## Ta5NbN3 (space group Cm)
MACE-MPA-0 (machine-learned potential) results
average volume per atom: 14 Å³/atom

## Si2GeSn (space group P3m1), -1% biaxial strain in the (0001) plane
r2SCANh results
calculated minimum direct band gap: 0.377 eV

## Ta2S5 (space group C2/m)
SevenNet-l3i5 (machine-learned potential) results
ΔH_f: -0.7 eV/atom

## Cs2CdS2O6 (space group R-3m)
PBEsol results
calculated minimum direct band gap: 3.543 eV

## TiSi2O6 (space group C2)
rigid-ion Morse (force field) results
average volume per atom: 14 Å³/atom

## TaNbC (space group P3m1), +2% [1-100] uniaxial strain
LDA results
electronic DOS in a window of about ±0.2 eV centered on the Fermi energy: 0.308 states/eV per atom
⟨v_F⟩: 3.241 10⁵ m/s

## Sb2TaOsO8 (space group I-4)
RPBE results
net magnetization: 0.1 μ_B/atom

## GaBAsSb (space group R3m)
PBE results
remark: doubtful
effective mass of electrons: 0.32 m0

## ZrTi5C2N2 (space group C2)
vdW-DF2 results
ΔH_f: -1.1 eV/atom

## MgZnIn4O8 (space group F-43m)
PBEsol results
remark: doubtful: it includes the strain energy of another functional's geometry
ΔH_f: -1.7 eV/atom

## A15 Nb3Ga
SevenNet-l3i5 (machine-learned potential) results
average volume per atom: 18 Å³/atom
measured: volume 17.21 Å³/atom (diffraction)

## WMoN (space group P2/m)
WC results
average volume per atom: 12 Å³/atom

## ordered GaP0.75As0.25 (space group Amm2), +1.5% [100] uniaxial strain
PBEsol results
average volume per atom: 21 Å³/atom

## MgZn3O4 (space group I-42m), -1.5% biaxial strain in the (001) plane
PBEsol results
lattice parameter a: 4.486 Å
unit-cell edge length c: 9.309 Å
crystal density: 5.044 g/cm³
average distance from each atom to its closest neighbor: 1.964 Å
distance from oxygen to the closest atom in its first coordination shell: 1.960 Å
largest O–ligand distance in the first coordination shell: 1.970 Å

## Zr2CuSe4 (space group Fd-3m), +1% (110) biaxial strain, out-of-plane dimension fixed
PBEsol results
electronic DOS in a window of about ±0.4 eV centered on the Fermi energy: 0.384 states/eV per atom
strain-induced change in total energy: 2.390 meV atom⁻¹
mean biaxial stress (tension positive): 1.748 GPa

## YSc2AlN4 (space group C2/m), biaxially strained by -1% in the (100) plane
PBE results
lattice parameter a: 10.66 Å
lattice constant b: 3.167 Å
unit-cell edge length c: 5.535 Å
crystal density: 4.713 g/cm³
average distance from each atom to its closest neighbor: 2.197 Å
distance from yttrium to the closest atom in its first coordination shell: 2.322 Å

## HfTe2, 2D sheet
PBE results
electronic DOS in a window of about ±0.2 eV centered on the Fermi energy: 0.241 states/eV per atom
mean 2D Young's modulus: 43.00 N/m

## ordered Zr0.5Hf0.5O2 (space group Cmmm)
PBE results
arithmetic mean of the Voigt and Reuss shear moduli: 99.40 GPa
VRH-averaged elastic modulus E: 257.1 GPa
ν_VRH: 0.293
polycrystalline longitudinal elastic wave velocity v_l: 6.847 km/s
aggregate shear-wave velocity V_S: 3.704 km/s

## Zn6SeS2Te3 (space group P31m), +0.8% biaxial strain in the (0001) plane
HSE06@PBE results
calculated band gap: 1.2 eV

## LiI (space group P63mc)
PBE results
elastic stiffness c33: 23.29 GPa
elastic stiffness c44: 4.82 GPa
ν_VRH: 0.339
polycrystalline longitudinal elastic wave velocity v_l: 2.551 km/s
aggregate shear-wave velocity V_S: 1.260 km/s
Debye characteristic temperature from elastic data: 130.7 K
measured: LiI (Fm-3m): Poisson's ratio 0.264 (single crystal, 300 K), longitudinal speed of sound 2.846 km/s (isotropic speed); LiI (NaCl structure, Fm-3m): transverse speed of sound 1.609 km/s (polycrystal, derived from elastic constants and density, VRH average); LiI (rocksalt, Fm-3m): Debye temperature 178 K (from elastic constants, low-temperature limit)

## Ag3Cu3Sn2 (space group Pmm2), -1.5% biaxial strain in the (100) plane
PBEsol results
electronic DOS in a window of about ±0.2 eV centered on the Fermi energy: 0.245 states/eV per atom
mean biaxial stress (tension positive): -2.457 GPa

## HfZrCN (space group R3m)
PET-OMat-S (machine-learned potential) results
ΔH_f: -1.4 eV/atom

## PtTe2, 2D sheet
revPBE results
ionization potential (IP): 4.6 eV

## TaAl (space group P4/mmm)
SevenNet-l3i5 (machine-learned potential) results
average volume per atom: 17 Å³/atom

## B1 PbS
rev-vdW-DF2 results
remark: without LO-TO splitting
highest-frequency Γ mode without LO–TO splitting: 69 cm-1
measured: highest zone-centre phonon 65.04 cm⁻¹ (300 K, zone-centre TO phonon)

## ordered GaTe0.5Se0.5 (space group P-6m2), under 2 GPa
PBE+D3(BJ) results
lowest ω_opt(Γ) (< 0 if imaginary): 25.56 cm-1

## BiNbBr8 (space group C2/m)
LDA results
remark: doubtful
direction-averaged hole mass m_h (harmonic mean): 0.561 m0

## HfSSe (space group P2/m), -0.5% [001] uniaxial strain
GW (G0W0@LDA) results
calculated minimum direct band gap: 1.170 eV

## PbSrHfZrO6 (space group F-43m)
PBE results
effective mass of electrons: 0.38 m0

## SnSSe (space group P3m1), fixed GeSSe cell
r2SCAN+D3(BJ) results
calculated band gap: 0.7 eV
measured: SnSSe (alloy, P-3m1): band gap 1.59 eV (nanostructure, diffuse reflectance)

## Sb2GaP2As (space group P3m1)
PBE+D3(BJ) results
electronic DOS in a window of about ±0.2 eV centered on the Fermi energy: 0.251 states/eV per atom

## TaVWN3 (space group Amm2), +2.4% [001] uniaxial strain
r2SCAN results
largest Ta–ligand distance in the first coordination shell: 2.194 Å
mean lateral strain ε_lat: -0.461 %